DFT results

Q: What does BEEF-vdW give for CaAuInGa (space group C2/m) (remark: doubtful: it includes the strain energy of another functional's geometry)?
A: The ΔE_f is -0.5 eV per atom.

Task: estimate the r2SCAN result for the point defect Au(Pt) in PtCuAl6 (space group Pmmm) (25% Au) (remark: doubtful: the k-mesh, or the interpolation on it, may be too coarse).
Answer: a 2.829 Å and lattice parameter b 5.544 Å

Task: estimate the HISS result for Sc3Se2S (space group Immm).
Answer: density of states within about 0.2 eV of the Fermi energy 0.380 states/eV per atom

Q: What does MACE-MPA-0 (machine-learned potential) give for AcTlSe2 (space group R-3m) (remark: without LO-TO splitting)?
A: The maximum zone-center phonon frequency (no LO-TO splitting) is 133 1/cm.

When bulk Zn2SiO4 (willemite, R-3) is measured, the band gap is 5.4 eV.
Q: What does HSE06 give for a (101)-oriented surface of zinc silicate (Zn2SiO4) (space group I-42m) (12.1 Å film)?
A: The computed E_gap is 4.6 eV.

Q: What does r2SCAN give for Rh8Cu (space group I4/mmm)?
A: The volume is 14 A^3/atom.

Task: estimate the PET-OMat-S (machine-learned potential) result for the point defect Nb(i)^× in Ta4Nb2C3 (space group P31m) (27-atom cell, from the pure elements).
Answer: ΔE_f 7.3 eV

Task: estimate the r2SCAN result for AgCo3IrAl3 (space group P4mm).
Answer: magnetization M 0.7 Bohr magnetons per atom

Task: estimate the HSEsol result for Ag2AlGaSSe3 (space group P1).
Answer: median of the energy distribution of optical transitions 6.177 eV

Task: estimate the HSE06 result for a (001)-oriented film of TiNiAl2 (about 12 Å thick (on the ordered crystal's own axes), with Ag for the outermost Al).
Answer: computed E_gap 0.0 eV

Q: What does r2SCAN give for the (11-20) surface of SrCa2Zn2Si2 (space group R-3m) (6.3 Å film)?
A: The surface energy γ is 0.9 J/m^2.

Q: What does HSE06 give for the point defect Rh(Ru) in NaRuF6 (space group R-3) (1 in 4)?
A: The computed occupied-unoccupied gap is 2.169 eV, the total spin magnetic moment of the cell is 11 Bohr magnetons and the largest local magnetic moment (spin contribution) is 2.284 Bohr magnetons.

Task: estimate the PET-OMAD-S (machine-learned potential) result for TiTaPtAl3 (space group Amm2).
Answer: Hill-averaged shear modulus G_H 63.85 GPa, Young's modulus E in the Hill approximation 167.4 GPa, Poisson's ratio (Voigt–Reuss–Hill average) 0.311, aggregate compressional wave velocity V_P 5.062 km s⁻¹, polycrystalline shear wave velocity 2.653 km s⁻¹ and θ_D from the mean sound velocity 355.1 K

Task: estimate the rVV10 result for the point defect N(O) (next to 1 Mg and 3 Sn) in ordered Mg1.5Zn0.5SnO3 (space group Pm) (1 in 24).
Answer: total spin magnetic moment of the cell 0.985 Bohr magnetons and largest local magnetic moment (spin contribution) 0.303 Bohr magnetons

Q: What does vdW-DF2 give for the point defect N(i)^× in ordered Sc0.375In0.25Al0.375N (space group P2/m) (32-atom cell)?
A: The total spin magnetic moment of the cell is 0.909 Bohr magnetons and the largest local magnetic moment (spin contribution) is 0.213 Bohr magnetons.

Q: What does PBEsol give for Ba2Ag(10-10) surface (space group P-3m1) (12.3 Å film)?
A: The vacuum work function is 2.3 eV.

Task: estimate the r2SCAN result for SrPd2SnAs (space group Cmme).
Answer: a 6.583 Å, lattice parameter b 6.621 Å and lattice constant c 10.05 Å

Task: estimate the PBEsol result for Cr3NbTi2N6 (space group P3m1).
Answer: density of states within about 0.4 eV of the Fermi energy 0.525 states/eV per atom, spin polarisation in the vicinity of the Fermi level 24.65 % and largest local magnetic moment (spin contribution) 2.073 Bohr magnetons

Task: estimate the r2SCAN result for TiNbW2N4 (space group Pmm2).
Answer: density of states within about 0.4 eV of the Fermi energy 0.306 states/eV per atom

When bulk Ti3Se4 (C2/m) is measured, the band gap is 0 eV (metallic, no gap).
Q: What does HSE06 give for Ti3Se4(110) surface (space group C2/m) (13.3 Å film)?
A: The computed E_gap is 0.0 eV.

Task: estimate the PBEsol result for Y3Rh2Sn (space group P4/mmm).
Answer: ΔE_f -0.8 eV per atom

Task: estimate the HSE06 result for the (110) surface of LiI (space group Fm-3m) (4.2 Å film).
Answer: average nearest-neighbor distance 2.682 Å, slab thickness between the outermost nuclei 2.440 Å and smallest interatomic separation 2.682 Å

Q: What does MACE-MPA-0 (machine-learned potential) give for Y4CBiSb (space group Cmcm)?
A: The Hill-averaged shear modulus G_H is 22.91 GPa, the Young's modulus E in the Hill approximation is 61.24 GPa, the Γ-point frequency of the computational cell's topmost phonon branch is 489.6 1/cm, the E_mix (ref. Y4CSb2 and Y4CBi2, both I4/mmm) is 1.352 meV per atom, the Poisson's ratio (Voigt–Reuss–Hill average) is 0.337 and the aggregate compressional wave velocity V_P is 3.832 km s⁻¹.

Q: What does EV93 give for NbW5Mo4(110) surface (space group P4/mmm) (8.9 Å film)?
A: The vacuum work function is 4.2 eV.

Task: estimate the PET-MAD-S 1.6 (machine-learned potential) result for NbPb2 (space group Fddd).
Answer: Hill-averaged shear modulus G_H 41.76 GPa, Young's modulus E in the Hill approximation 107.0 GPa, Poisson's ratio (Voigt–Reuss–Hill average) 0.281, aggregate compressional wave velocity V_P 3.442 km s⁻¹, polycrystalline shear wave velocity 1.899 km s⁻¹ and θ_D from the mean sound velocity 217.7 K

Task: estimate the BEEF-vdW result for the (11-20) surface of CoNi (space group P-6m2) (3.7 Å film).
Answer: vacuum work function 4.8 eV

Task: estimate the PBEsol result for Hf3Zr2MnGaSb2 (space group Amm2).
Answer: density of states within about 0.4 eV of the Fermi energy 0.606 states/eV per atom, spin polarisation in the vicinity of the Fermi level 15.66 %, Hill-averaged shear modulus G_H 44.81 GPa, Young's modulus E in the Hill approximation 118.4 GPa, Γ-point frequency of the computational cell's topmost phonon branch 275.2 1/cm and largest local magnetic moment (spin contribution) 3.645 Bohr magnetons

Q: What does optB88-vdW give for the point defect Zn(Hf)^× in MgZnHfO4 (space group Imma) (28-atom cell)?
A: The total spin magnetic moment of the cell is 1.997 Bohr magnetons and the largest local magnetic moment (spin contribution) is 0.268 Bohr magnetons.

Q: What does HSE06 give for MoCo2(001) surface (space group Cmcm) (10.2 Å film) (remark: doubtful: it includes the strain energy of another functional's geometry)?
A: The surface energy γ is -0.1 J/m^2.

Task: estimate the r²SCAN+rVV10 result for Ag3Cu7 (space group P4/mmm).
Answer: density of states within about 0.2 eV of the Fermi energy 0.305 states/eV per atom

Q: What does PBEsol give for the point defect Ru(Fe) (next to 1 B, 4 Fe, 1 Nb and 4 Ta) in ordered Ta0.5Nb0.5FeB (space group Amm2) (1 in 10)?
A: The substitution energy is 0.1 eV.

Q: What does HSE06 give for the point defect V(Si)^× in Nb4ZnSi (space group P4/mcc) (24-atom cell, from the pure elements) (remark: doubtful: it includes the strain energy of another functional's geometry)?
A: The ΔE_f is 4.0 eV.